DFT results

With HSE06, we obtain for Ba2(Se2O5)(SeO3) [P-1] a computed direct band gap of 4.79 eV and a computed fundamental gap including spin–orbit effects of 4.71 eV.
With HSE06, we obtain for BiMnNbO5 [P-1] a computed direct band gap of 3.77 eV and a computed fundamental gap including spin–orbit effects of 3.48 eV.
Calculations on Na10SrSi12 [I-43m] with HSE06 yield a computed direct band gap of 1.47 eV and a computed fundamental gap including spin–orbit effects of 1.36 eV.
With HSE06, we obtain for YAuSnSe3 [Pnma] a computed direct band gap of 1.26 eV, a computed fundamental gap including spin–orbit effects of 0.47 eV and a computed SOC-corrected minimum direct gap of 1.23 eV.
Calculations on Sb2O3 [C2/m] with HSE06 yield a computed direct band gap of 4.01 eV, a computed fundamental gap including spin–orbit effects of 3.86 eV and a computed SOC-corrected minimum direct gap of 3.98 eV. Measurements on Sb2O3 (Pccn) find a band gap of 3.32 eV (powder, UV-Vis diffuse reflectance). Measurements on Sb2O3 (phase not stated) find a band gap of 4.2 eV.
With HSE06, we obtain for Ba2PdZrO6 [Fm-3m] a computed direct band gap of 2.81 eV and a computed fundamental gap including spin–orbit effects of 2.77 eV.
Calculations on RbPdI2Br6 [P1] with HSE06 yield a computed direct band gap of 1.27 eV.
Calculations on LiSnBr3 [Cmc21] with HSE06 yield a computed direct band gap of 3.65 eV, a computed fundamental gap including spin–orbit effects of 3.40 eV and a computed SOC-corrected minimum direct gap of 3.46 eV.